Simulation summary

diindium trisulfide (In2S3) (space group #70) by r²SCAN → volume 23.1 Å³/atom [observed: In2S3 (R-3c): volume = 21.83 Å³/atom (diffraction)]
strontium manganese gallium oxide (Sr2MnGaO5) (space group #46) by r2SCAN+U → volume 13.3 Å³/atom [observed: volume = 13.39 Å³/atom (diffraction)]
potassium sodium magnesium oxide (KNaMgO2) (space group #15) by r²SCAN → volume 15.1 Å³/atom
yttrium gallium telluride (Y2GaTe) (space group #63) by r2SCAN+rVV10 → volume 26.2 Å³/atom
intermetallic Lu3Tl5 (space group #63) by r²SCAN → volume 25.5 Å³/atom
CsH2BrF8 (space group #12) by r²SCAN → volume 16.8 Å³/atom
intermetallic NbNi8 (space group #139) by r²SCAN → volume 11.2 Å³/atom
barium magnesium mercury fluoride (BaMgHgF6) (space group #74) by r²SCAN → volume 14.6 Å³/atom
intermetallic La5CoZn2 (space group #55) by r²SCAN → volume 28.8 Å³/atom
Nd2Fe12P7 (space group P-6) by r²SCAN → volume 13.2 Å³/atom [observed: volume = 13.16 Å³/atom (diffraction)]
Li2Ba2PtO6 (space group R-3m) by r²SCAN → volume 13.3 Å³/atom
Ti3Ni4As4 (space group Pm) by r²SCAN → volume 14.5 Å³/atom
Ga2CsP5O16 (space group #7) by r²SCAN → volume 13.6 Å³/atom [observed: volume = 13.57 Å³/atom (diffraction)]
holmium nickel phosphide (HoNi4P2) (space group #136) by r²SCAN → volume 12.6 Å³/atom
intermetallic La8IrAg2 (space group #12) by r²SCAN → volume 31.8 Å³/atom
calcium cobalt iridium silicide (CaCoIrSi2) (space group #119) by r²SCAN → volume 15.8 Å³/atom
Pt2YGeSi (space group #129) by r²SCAN → volume 17.8 Å³/atom
Ho(NO3)3 (space group P21/c) by r2SCAN+rVV10 → volume 12.0 Å³/atom
AuHf4S8 (space group F-43m) by r²SCAN → volume 22.3 Å³/atom
half-Heusler NiMgSb by r²SCAN → volume 18.3 Å³/atom
HfAgKSe2S (space group #11) by r2SCAN+rVV10 → volume 24.3 Å³/atom
lithium silver plutonium fluoride (LiAgPuF6) (space group #163) by r²SCAN → volume 14.8 Å³/atom
CsMo3Te3 (space group P63/m) by r2SCAN+rVV10 → volume 29.2 Å³/atom
Mg6IrIn2 (space group P-62m) by r²SCAN → volume 20.6 Å³/atom